First-principles data

r²SCAN0 run on cobalt manganese germanide Co₂MnGe (#225) (remark: in its own antiferromagnetic order) finished: magnetization M = 0.00 μ_B/atom [measured: saturation moment per atom 1.33 μB (bulk)]
BEEF-vdW run on LiCrGe2O6 (P21/c) (remark: in its own antiferromagnetic order) finished: magnetization M = 0.00 μ_B/atom
MS2 run on monoclinic KYbW finished: magnetization M = 0.08 μ_B/atom
GGA-PBEsol run on Heusler Ru₂MnSi (remark: in its own antiferromagnetic order) finished: magnetization M = 0.00 μ_B/atom
optB88-vdW run on chromium germanium carbide MAX phase (#194) (remark: in its own antiferromagnetic order) finished: magnetization M = 0.00 μ_B/atom
B3LYP run on Fe₃Al₂Si₃O₁₂ (#230) finished: magnetization M = 0.20 μ_B/atom
rVV10 run on cesium cerium cadmium selenide CsCeCdSe₃ (#63) (remark: in its own antiferromagnetic order) finished: magnetization M = 0.00 μ_B/atom
GGA-PBE run on Mn15Si26 (I-42d) finished: magnetization M = 0.01 μ_B/atom
rVV10 run on terbium manganite (#62) (remark: in its own antiferromagnetic order; 4f moments left out) finished: magnetization M = 0.00 μ_B/atom
r²SCAN+U run on spinel Mn ferrite finished: magnetization M = 0.71 μ_B/atom [measured: saturation moment per atom 0.714 μB (spinel, 0 K)]
r²SCAN+D4 run on KEuGeS4 (P21) finished: magnetization M = 0.86 μ_B/atom
BLYP run on α-gadolinium metal (remark: in its own antiferromagnetic order) finished: magnetization M = 0.00 μ_B/atom [measured: saturation moment per atom 7.63 μB (0 K)]
LAK run on Mn2SiO4 (Pnma) (remark: in its own antiferromagnetic order) finished: magnetization M = 0.00 μ_B/atom
LAK run on B2 YIr (Pm-3m) (remark: in its own antiferromagnetic order) finished: magnetization M = 0.00 μ_B/atom
HSE06+D3 run on ScNi2 (Fd-3m) finished: magnetization M = 0.03 μ_B/atom
rVV10 run on Heusler Co₂TiAl finished: magnetization M = 0.25 μ_B/atom [measured: saturation moment per atom 0.185 μB (L2_1 Heusler)]
optB86b-vdW run on Eu3In2P4 (Pnnm) finished: magnetization M = 2.32 μ_B/atom
vdW-DF-cx run on B2 HfCo (#221) finished: magnetization M = 0.14 μ_B/atom
r²SCAN0 run on intermetallic CeRh₃ (#221) finished: magnetization M = 0.00 μ_B/atom
r²SCAN0 run on LaNiO2 (P4/mmm) (remark: in its own antiferromagnetic order) finished: magnetization M = 0.00 μ_B/atom
revPBE run on gillespite I (BaFeSi₄O₁₀) finished: magnetization M = 0.25 μ_B/atom
LAK run on cubic cobalt diselenide (#205) (remark: in its own antiferromagnetic order) finished: magnetization M = 0.00 μ_B/atom
vdW-DF-cx run on VCl3 (R-3) finished: magnetization M = 0.50 μ_B/atom
GGA-PBE run on full-Heusler Mn₂VAl finished: magnetization M = 0.50 μ_B/atom [measured: net moment 0.485 μB/atom (at 5 K, by magnetisation measurements)]